DFT results

Au7Cu2 [P-62m] by DFT (r2SCAN) => volume per atom 16.4 Å³ per atom
Ba2N [R-3m] by SOGGA => volume per atom 32.9 Å³ per atom [experiment: volume = 35.03 Å³/atom (293 K, diffraction)]
La2Ir3Ni [R-3m] by DFT (r2SCAN) => volume per atom 18.3 Å³ per atom
Co2CuAgAl4 [C222] by DFT (r2SCAN) => volume per atom 12.9 Å³ per atom
Hf2ZrIn3 [Cmmm] by MACE-MPA-0 (machine-learned potential) => volume per atom 21.8 Å³ per atom
ScTiCo4Ga6 [Amm2] by DFT-PBEsol => volume per atom 13.9 Å³ per atom
TiVO4 [C2/m] by hybrid DFT (HSE06) => volume per atom 11.6 Å³ per atom
Ta6W5Al [Immm] by PET-OMat-S (machine-learned potential) => volume per atom 17.1 Å³ per atom
ScTa5Nb3 [Imm2] by PET-OMAD-S (machine-learned potential) => volume per atom 18.0 Å³ per atom
HgMgSe2 [I-42d] by DFT-PBEsol => volume per atom 27.5 Å³ per atom
Ca2CuAl3 [P63/mmc] by DFT (r2SCAN) => volume per atom 20.0 Å³ per atom
Sr2CN2F2 [P-3m1] by DFT (r2SCAN) => volume per atom 16.8 Å³ per atom
Pd16AgAu [C2/m] by EAM (force field) => volume per atom 14.9 Å³ per atom
Ta4Ru [I4/m] by PET-OMAD-S (machine-learned potential) => volume per atom 16.8 Å³ per atom
CaZn [R-3m] by DFT-PBEsol => volume per atom 27.8 Å³ per atom
MoWCoNi2Si4 [Cm] by DFT (r2SCAN) => volume per atom 13.9 Å³ per atom
NiCu6Zn [P4/mmm] by MACE-MPA-0 (machine-learned potential) => volume per atom 12.0 Å³ per atom
Ba2Sr2Au4AsP3 [C2] by PET-MAD-S 1.6 (machine-learned potential) => volume per atom 25.0 Å³ per atom
LaZr2Sn [Cmcm] by PET-OMat-S (machine-learned potential) => volume per atom 27.9 Å³ per atom
AgCuIn2Te3S [Cm] by PET-MAD-S 1.6 (machine-learned potential) => volume per atom 29.5 Å³ per atom
CeSb [Fm-3m] by DFT (r2SCAN) => volume per atom 34.0 Å³ per atom
Zr2VC [P63/mmc] by DFT (r2SCAN) => volume per atom 16.7 Å³ per atom
BaAl2O4 [P21/m] by rigid-ion Morse (force field) => volume per atom 11.8 Å³ per atom [experiment: BaAl2O4 (P6322): volume = 14.88 Å³/atom (diffraction)]
TiW5AlCu [Pmm2] by DFT-PBEsol => volume per atom 14.9 Å³ per atom
MnFe2Co2 [Fmmm] by DFT (r2SCAN) => volume per atom 12.0 Å³ per atom
Mg2NiCoSb2 [Ibam] by DFT (r2SCAN) => volume per atom 18.3 Å³ per atom
CuPt4Pd3 [Fmmm] by PET-OMat-S (machine-learned potential) => volume per atom 15.0 Å³ per atom
TiNbTa4Ni2Al16 [Fmm2] by SevenNet-0 (machine-learned potential) => volume per atom 15.6 Å³ per atom
InAlPo2 [I4/mcm] by hybrid DFT (HSE06) => volume per atom 32.7 Å³ per atom
TaVO5 [P4/n] by TPSS => volume per atom 13.6 Å³ per atom [experiment: TaVO5 (Pnma): volume = 16.19 Å³/atom (diffraction)]
SrSc2S3O [Cmc21] by DFT (r2SCAN) => volume per atom 19.6 Å³ per atom
SnZrS3 [Pnma] by PET-OMAD-S (machine-learned potential) => volume per atom 23.1 Å³ per atom [experiment: volume = 23.63 Å³/atom (295 K, diffraction)]